First-principles data

SevenNet-l3i5 (machine-learned potential) gives SnSiO4 [Cmmm] ((010) in-plane biaxial strain of +1%) (remark: without LO-TO splitting) a highest Γ-point phonon frequency of 784 cm-1.

PET-MAD-S 1.6 (machine-learned potential) gives TaNb2N3 [R32] ((0001) in-plane biaxial strain of -2%) (remark: without LO-TO splitting) a highest Γ-point phonon frequency of 610 cm-1.

DFT-PBEsol gives GeSiN2O [Cm] (-2.25% (100) biaxial strain, out-of-plane dimension fixed) (remark: without LO-TO splitting) a highest Γ-point phonon frequency of 973 cm-1.

DFT-PBE predicts that theta-TaN (remark: without LO-TO splitting) has a highest Γ-point phonon frequency of 533 cm-1.

MACE-MPA-0 (machine-learned potential) predicts that CaPbTi2O6 [Pmm2] (remark: without LO-TO splitting) has a highest Γ-point phonon frequency of 772 cm-1.

DFT-PBEsol predicts that CdHgBe2S4 [P3m1] (+1.5% uniaxial deformation along [0001]) (remark: without LO-TO splitting) has a highest Γ-point phonon frequency of 604 cm-1.

DFT-r2SCAN predicts that Ge3Si5 [Amm2] (+4.5% (001) biaxial strain, out-of-plane dimension fixed) (remark: without LO-TO splitting) has a highest Γ-point phonon frequency of 436 cm-1.

rev-vdW-DF2 predicts that lonsdaleite Ge (+3% uniaxial deformation along [11-20]) (remark: without LO-TO splitting) has a highest Γ-point phonon frequency of 266 cm-1. In the lab, unstrained Ge (4-layer polytype, P63/mmc) shows a highest zone-centre phonon of 299 cm⁻¹ (powder, Raman).

DFT (LDA) gives chalcopyrite AgGaSe2 [I-42d] (remark: without LO-TO splitting) a highest Γ-point phonon frequency of 250 cm-1. When it is measured, the highest zone-centre phonon is 252 cm⁻¹ (by infrared spectroscopy).

DFT-PBE predicts that Zn2SeTe [P-4m2] (+2% uniaxial deformation along [110]) (remark: without LO-TO splitting) has a highest Γ-point phonon frequency of 181 cm-1.

PET-OMat-S+D3(BJ) (machine-learned potential) predicts that InSbSTe2 [R3m] (remark: without LO-TO splitting) has a highest Γ-point phonon frequency of 214 cm-1.

SevenNet-l3i5 (machine-learned potential) gives GaSi2VO8 [I-4m2] (remark: without LO-TO splitting) a highest Γ-point phonon frequency of 953 cm-1.

MACE-MPA-0 (machine-learned potential) gives HfZr2SiO8 [I-4] (remark: without LO-TO splitting) a highest Γ-point phonon frequency of 773 cm-1.

PET-OMat-S (machine-learned potential) predicts that Ni2Co3AgAl6 [P-3m1] (remark: without LO-TO splitting) has a highest Γ-point phonon frequency of 334 cm-1.

DFT-PBEsol gives Zn2PI [R3m] (at 1 GPa) (remark: without LO-TO splitting) a highest Γ-point phonon frequency of 356 cm-1.

DFT-r2SCAN gives a sheet of NbSSe (remark: without LO-TO splitting) a highest Γ-point phonon frequency of 372 cm-1.

PET-OMat-S (machine-learned potential) gives ZrGeO4 [R-3m] (remark: without LO-TO splitting) a highest Γ-point phonon frequency of 1013 cm-1. Experiment gives ZrGeO4 (I41/a) a highest zone-centre phonon of 802 cm⁻¹ (powder, Raman spectroscopy).

SevenNet-0 (machine-learned potential) gives TiTaCr2C2 [P4mm] (remark: without LO-TO splitting) a highest Γ-point phonon frequency of 738 cm-1.

MACE-MPA-0 (machine-learned potential) predicts that ZrSi [Cmmm] (keeping the TiSi lattice) (remark: without LO-TO splitting) has a highest Γ-point phonon frequency of 463 cm-1.

DFT-PBE predicts that InAlO3 [R-3c] (remark: without LO-TO splitting) has a highest Γ-point phonon frequency of 680 cm-1.

DFT (LDA) gives Cr3Pb [Pm-3n] (remark: doubtful; without LO-TO splitting) a highest Γ-point phonon frequency of 275 cm-1.

DFT-PBEsol gives NaCl-type CdS (+4.5% (001) biaxial strain, out-of-plane dimension fixed) (remark: without LO-TO splitting) a highest Γ-point phonon frequency of 150 cm-1. In experiments on CdS (F-43m), the highest zone-centre phonon is 246 cm⁻¹ (film, 4.1 nm, 100 K, in situ resonant Raman).

DFT-r2SCAN predicts that Ti2Pt2GeSi [P-4m2] ((001) in-plane biaxial strain of +1.5%) (remark: without LO-TO splitting) has a highest Γ-point phonon frequency of 347 cm-1.

MACE-MPA-0 (machine-learned potential) gives InGaAlN3 [Cm] (remark: without LO-TO splitting) a highest Γ-point phonon frequency of 679 cm-1.